Computed values

CaNiN in P4/mmm, compare: structure
functional: DFT-LDA
volume in LDA: 13.98 Å³ per atom
formation energy in LDA: -0.877 eV per atom
measured: CaNiN (P42/mmc): volume = 14.98 Å³/atom (diffraction)